Calculated properties

| crystal | symmetry | case | functional | result | observed |
|---|---|---|---|---|---|
| V2NaO4 | Pmmn | - | r2SCAN+U | cell volume per atom 11.9 Å3/atom | V2NaO4 (C2/c): volume 11.58 Å³/atom (293 K, diffraction) |
| TiVGaC | P-3m1 | - | r2SCAN, quasi-harmonic to first order | α_c (300 K, r²SCAN) 5.7 ×10⁻⁶ K⁻¹ | - |
| TaGa2In3Sc3O14 | P321 | spin-unpolarized | DFT-r2SCAN | cell volume per atom 12.7 Å3/atom | - |
| CdYCaNaF8 | I-4m2 | - | DFT-r2SCAN | crystal density 4.38 g cm⁻³; energy above the lowest-energy combination of other phases 16 meV/atom; E_coh per atom 4.96 eV per atom | - |
| LuFe2 | P63/mmc | - | r2SCAN+DMFT at 600 K with a fixed double counting, paramagnetic | PM-state E_gap (DMFT) 0.0 eV; largest equal-time local moment ⟨m_z²⟩^(1/2) from dynamical mean-field theory (DMFT) 2.09 μB; long-time local moment from DMFT 1.11 μB | - |
| Ca8As5Br | I-4 | - | DFT-HSE06 | calculated electronic band gap 2.10 eV | - |
| SnNiLa2O6 | P2_1/c | - | DFT-r2SCAN | max. atomic moment 1.65 μB; saturation magnetization 0.00 T; energy of the lowest non-ferromagnetic order relative to the ferromagnetic state -7 meV per magnetic atom | - |
| NaNpO4 | Cmmm | - | DFT-r2SCAN | formation energy per atom -2.54 eV per atom | - |